Simulation summary

| Crystal | Symmetry | Method | Volume [Å³ per atom] | experiment |
|---|---|---|---|---|
| C15 ZrFe$_2$ | - | r²SCAN | 14.9 | volume 14.83 Å³/atom (diffraction) |
| YZr$_3$N | Pm$\bar{3}$m | r²SCAN | 20.0 | - |
| CuAu-ordered In$_{0.5}$Al$_{0.5}$As | P$\bar{4}$m2 | HSE | 25.5 | - |
| coesite (SiO$_2$) | C2/c | r²SCAN | 11.5 | volume 11.39 Å³/atom (diffraction) |